First-principles data

C2 Cr1 Mo1 Ti1 V1 (space group P4mm, #99); LAK; density of states within about 0.2 eV of the Fermi level 0.406 states/eV per atom
P1 Pd5 Zn1 (space group P4/mmm, #123); PBEsol; density of states within about 0.2 eV of the Fermi level 0.415 states/eV per atom
hcp Ba (space group P63/mmc); LDA; density of states within about 0.2 eV of the Fermi level 1.422 states/eV per atom; mean Fermi velocity 3.002 10⁵ m/s
Cu1 Ga3 Mg3 Pd2 (space group P6̄2m, #189); AM05; density of states within about 0.2 eV of the Fermi level 0.363 states/eV per atom
Mn2 Ta1 (space group I4/mmm, #139); MS-B86bl; density of states within about 0.2 eV of the Fermi level 1.297 states/eV per atom; mean Fermi velocity 2.693 10⁵ m/s
B1 Ru6 Ti2 (space group Fm3̄m, #225); r²SCAN+SOC; density of states within about 0.2 eV of the Fermi level 1.136 states/eV per atom
Pd1 Pt1 Ti1 Y1 (space group F4̄3m, #216); MS2; density of states within about 0.2 eV of the Fermi level 1.077 states/eV per atom; mean Fermi velocity 3.369 10⁵ m/s
C1 Hf3 N3 Ti1 (space group Pm3̄m, #221), keeping the Hf₃ZrCN₃ lattice; OFR2; density of states within about 0.2 eV of the Fermi level 0.382 states/eV per atom
B2 TiRu (space group Pm-3m), -4.5% uniaxial strain along [111], other dimensions held; OFR2; density of states within about 0.2 eV of the Fermi level 0.236 states/eV per atom; mean Fermi velocity 7.587 10⁵ m/s; energy relative to the unstrained cell 37.98 meV/atom; uniaxial stress, positive in tension -19.17 GPa
Bi2 Ir1 Li1 O6 (space group R3, #146); r2SCAN; density of states within about 0.2 eV of the Fermi level 0.410 states/eV per atom
Au2In2SnSb (space group R3m); SG4; density of states within about 0.2 eV of the Fermi level 0.328 states/eV per atom
Ce1 Cu1 Ge1 (space group P6₃/mmc, #194), +1.6% (0001) biaxial strain, out-of-plane dimension fixed; PBEsol; density of states within about 0.2 eV of the Fermi level 2.643 states/eV per atom; spin polarisation near the Fermi level 79.44 %; largest spin moment on one atom 0.715 μB; energy relative to the unstrained cell 7.247 meV/atom; mean in-plane stress, positive in tension 3.448 GPa; vs measured: unstrained Ce1 Cu1 Ge1 (P63/mmc): ordered moment 1.11 μB (for Ce, 1.5 K, neutron powder diffraction)